Simulation summary

LiCaSb (lithium calcium antimonide) [No. 129] was studied in DFT-PBE, where its heat of formation equals -0.94 eV atom⁻¹.
Within DFT-r2SCAN, NaAgO$_{2}$ (sodium silver oxide) [No. 67] is found to have a heat of formation of -0.73 eV atom⁻¹.
Mn$_{2}$FeCo$_{2}$Ge (manganese iron cobalt germanide) [No. 164] was studied in DFT-r2SCAN, where its heat of formation equals -0.10 eV atom⁻¹.
NaVAs (sodium vanadium arsenide) [No. 129] was studied in r2SCAN+rVV10, where its heat of formation equals -0.57 eV atom⁻¹.
BaMnPdAs$_{2}$ (barium manganese palladium arsenide) [No. 129] was studied in DFT-r2SCAN, where its heat of formation equals -0.89 eV atom⁻¹.
Within DFT-PBEsol, the Fe-Be compound FeBe$_{3}$ [No. 59] is found to have a heat of formation of -0.21 eV atom⁻¹.
Within DFT-r2SCAN, Na$_{2}$FeAgAs$_{2}$ (sodium iron silver arsenide) [No. 115] is found to have a heat of formation of -0.33 eV atom⁻¹.
Within DFT-r2SCAN, InVMoO$_{7}$ (indium vanadium molybdenum oxide) [No. 148] is found to have a heat of formation of -2.16 eV atom⁻¹.
Cs$_{2}$LiAlF$_{6}$ (cesium lithium aluminum fluoride) [No. 166] was studied in DFT-PBEsol, where its heat of formation equals -3.19 eV atom⁻¹.
La2MoO6 [I-42m] was studied in r2SCAN+D4, where its heat of formation equals -3.13 eV atom⁻¹.
CdMn$_{4}$Fe$_{3}$O$_{12}$ (cadmium manganese iron oxide) [No. 204] was studied in DFT-r2SCAN, where its heat of formation equals -1.74 eV atom⁻¹.
B$_{2}$SeS$_{2}$ [No. 11] was studied in r2SCAN+rVV10, where its heat of formation equals -0.35 eV atom⁻¹.
CsCl-type LaZn was studied in DFT-PBE, where its heat of formation equals -0.32 eV atom⁻¹. Experiment gives it a formation enthalpy of -60 kJ/mol (give or take 0.053, at 298 K, by solution calorimetry in tin).
Within DFT-r2SCAN, ZrTiAs (zirconium titanium arsenide) [No. 62] is found to have a heat of formation of -1.10 eV atom⁻¹.
Na$_{2}$BeF$_{4}$ (sodium beryllium fluoride) [No. 70] was studied in DFT-PBE, where its heat of formation equals -3.00 eV atom⁻¹.
Within r2SCAN+D4, (SOCl$_{2}$)(PO$_{2}$Cl$_{3}$) [No. 1] is found to have a heat of formation of -0.90 eV atom⁻¹.
Within DFT-PBE, the Ca-Pt-Sn compound Ca$_{6}$Pt$_{3}$Sn [No. 186] is found to have a heat of formation of -0.74 eV atom⁻¹.
MgTiB (magnesium titanium boride) [No. 194] (NM calculation) was studied in DFT-r2SCAN, where its heat of formation equals -0.52 eV atom⁻¹.
EuICl [No. 129] was studied in r2SCAN+rVV10, where its heat of formation equals -2.38 eV atom⁻¹.
Within r2SCAN+U, Fe5Ti9O26 [P-1] is found to have a heat of formation of -2.71 eV atom⁻¹.
the Ir-Zn compound IrZn [No. 166] was studied in DFT-r2SCAN, where its heat of formation equals -0.08 eV atom⁻¹.
Within DFT-r2SCAN, LiNbO$_{3}$ (lithium niobium oxide) [No. 42] is found to have a heat of formation of -2.64 eV atom⁻¹. As measured, LiNbO3 (rhombohedral, R3c) has a formation enthalpy of -1342 kJ/mol (powder, 298 K, oxide melt solution calorimetry with thermochemical cycle).
Li2BaPbF6 [Fm-3m] was studied in DFT-HSE06, where its heat of formation equals -3.12 eV atom⁻¹.
Within DFT-r2SCAN, SrMnP$_{2}$ (strontium manganese phosphide) [No. 11] is found to have a heat of formation of -0.94 eV atom⁻¹.